First-principles data

SevenNet-l3i5 (machine-learned potential) run on Mg2Cd4TeSSe4 (C2/m), (001) in-plane biaxial strain of -0.75% finished: lowest optical phonon at the zone centre (negative if imaginary) = 37.19 cm⁻¹
PET-OMAD-S+D3(BJ) (machine-learned potential) run on ordered SrTa0.5Nb0.5F7 (Pm), (001) in-plane biaxial strain of -1.5% finished: energy relative to the unstrained cell = 1.941 meV/atom, mean in-plane stress, positive in tension = -1.640 GPa
vdW-DF2 run on ordered Hf0.5Zr0.5TaV2Ge2 (I4mm) finished: density of states within about 0.4 eV of the Fermi level = 0.493 states/eV per atom
rSCAN run on TiMoAgAl (Pmmm) finished: calculated band gap = 0.00 eV
BEEF-vdW run on beta-CuCNS (P63mc) finished: volume = 18.1 Å³/atom [measured: CuCNS (Pbca): volume = 16.53 Å³/atom (diffraction)]
DFT (LDA) run on RbInSbH (P3m1) finished: formation energy = -0.35 eV/atom
DFT-r2SCAN run on SrMg3Cu2 (P6/mmm) finished: density of states within about 0.2 eV of the Fermi level = 0.527 states/eV per atom, Drude plasma energy (mean over directions) = 5.893 eV, Drude plasma energy (in the basal plane) = 5.152 eV, Drude plasma energy (along c) = 7.148 eV, resistivity times mean free path, ρλ (mean over directions) = 11.36 10⁻¹⁶ Ω m², resistivity times mean free path, ρλ (in the basal plane) = 13.88 10⁻¹⁶ Ω m²
r2SCAN+SOC run on ordered Sn0.5Ge2.5N4 (F-43m) finished: electron effective mass = 0.18 m_e
vdW-DF3-opt2 run on Ti2Pb (P63/mmc) (remark: doubtful: the average over energy may be far from the value at the Fermi level itself, and can even change the other way) finished: density of states within about 0.2 eV of the Fermi level = 0.798 states/eV per atom
r2SCAN+rVV10 run on WPt3S8 (P-3m1) finished: formation energy = -0.52 eV/atom
DFT-r2SCAN run on Sc3GeSe2 (Immm), +1.5% uniaxial strain along [100] finished: lowest optical phonon at the zone centre (negative if imaginary) = 112.5 cm⁻¹
DFT-HSE06 run on VAu3 (P4/mmm) (remark: not the ground state; doubtful) finished: lowest optical phonon at the zone centre (negative if imaginary) = 60.23 cm⁻¹
optB88-vdW run on FeCo2Pt (P4/mmm) finished: volume = 12.4 Å³/atom
MACE-MPA-0 (machine-learned potential) run on CrMn2Ru (Fm-3m), using the CrMn2Ni cell parameters (remark: without LO-TO splitting) finished: highest zone-center phonon = 220 cm-1
DFT-r2SCAN run on V4WRu (Cmmm), -3% biaxial strain in the (001) plane (remark: without LO-TO splitting) finished: highest zone-center phonon = 364 cm-1
DFT-PBEsol run on InAl5P6 (P3m1) finished: formation energy = -0.50 eV/atom
DFT-HSE06 run on Na3TaSSe3 (R3m), using the Ag3TaSSe3 cell parameters finished: calculated band gap = 3.48 eV
HLE16 run on Mg4CdZnO6 (P-3m1) finished: electron effective mass = 0.58 m_e
DFT-r2SCAN run on double perovskite Sr2AlTaO6 (Fm-3m) finished: lattice constant a = 7.787 Å, density = 6.741 g/cm³, mean distance to the nearest neighbour = 2.088 Å, shortest distance from O to its first shell of neighbours = 1.913 Å, longest distance from O to its first shell of neighbours = 1.980 Å [measured: a = 7.795 Å (polycrystal)]
DFT-PBEsol run on ordered ZnS0.5Se0.5 (I-42d), (110) in-plane biaxial strain of +1% finished: volume = 21.0 Å³/atom
DFT-r2SCAN run on SrAgSi3 (I4mm), (110) in-plane biaxial strain of +2.4% finished: density of states within about 0.2 eV of the Fermi level = 0.217 states/eV per atom, energy relative to the unstrained cell = 8.222 meV/atom, mean in-plane stress, positive in tension = 2.805 GPa
DFT-HSE06 run on MgZrPbO5 (P-1) finished: calculated band gap = 3.09 eV
DFT (LDA) run on BaZn2O3 (Immm) finished: volume = 12.7 Å³/atom
PBEsol+DMFT run on Sr2FeAuP2 (P-6m2) (remark: not the ground state) finished: largest lasting moment of a d shell in the paramagnet = 2.525 μB, largest instantaneous moment of a d shell = 2.663 μB
DFT-PBEsol run on CaIrAl3 (I4mm) finished: formation energy = -0.50 eV/atom
LAK run on BaB2ZrO6 (R-3) finished: calculated band gap = 4.86 eV
mBJ run on LiSrP (P-6m2), -1.2% biaxial strain in the (11-20) plane finished: calculated band gap = 1.76 eV
WC run on Li2HgSe (Fm-3m) finished: volume = 18.8 Å³/atom
DFT-r2SCAN run on PbZn3S3Te (P3m1), on the lattice of HgZn3S3Te finished: lowest optical phonon at the zone centre (negative if imaginary) = -32.34 cm⁻¹
DFT-PBEsol run on SrPdO3 (C2/m) finished: calculated band gap = 1.35 eV
PET-OMAD-S+D3(BJ) (machine-learned potential) run on Mg2H2O3 (P-3m1) finished: lowest optical phonon at the zone centre (negative if imaginary) = 136.5 cm⁻¹
DFT-HSE06 run on Ca2La4Sn2PN (I4/mmm) finished: calculated band gap = 0.00 eV